Computed values

1. rhombohedral Li<sub>3</sub>VTe<sub>3</sub>S [R3m]: r2SCAN+SOC calculated electronic band gap 0.89 eV
2. monoclinic ordered CdS<sub>0.5</sub>Se<sub>0.25</sub>Te<sub>0.25</sub> [Cm], under uniaxial strain of +1.5% in the [010] direction: HSE06@PBE calculated electronic band gap 1.29 eV
3. trigonal LiIn<sub>2</sub> [P-3m1]: r²SCAN calculated electronic band gap 0.00 eV
4. GeAs2S2Te2 [Imm2], at 3 GPa: LDA calculated electronic band gap 0.00 eV
5. monoclinic In<sub>3</sub>Ag<sub>5</sub>O<sub>4</sub> [C2/m], under an applied pressure of 3 GPa: LDA calculated electronic band gap 0.00 eV
6. ZrO2 [P42/nmc], +2% biaxial strain in the (110) plane: GW (G0W0 from PBE) calculated electronic band gap 5.46 eV; vs experimental value: unstrained ZrO2 (tetragonal, P42/nmc): band gap 5.8 eV
7. wurtzite InP [P63mc]: HSE calculated electronic band gap 1.43 eV; vs experimental value: InP (P63mc): band gap 1.42 eV (nanostructure, 300 K, photoluminescence)
8. orthorhombic ordered Sn<sub>0.25</sub>Ge<sub>0.5</sub>Si<sub>0.25</sub>O<sub>2</sub> [Pmmm], under uniaxial strain of +2% in the [010] direction: HSE06@PBE calculated electronic band gap 2.85 eV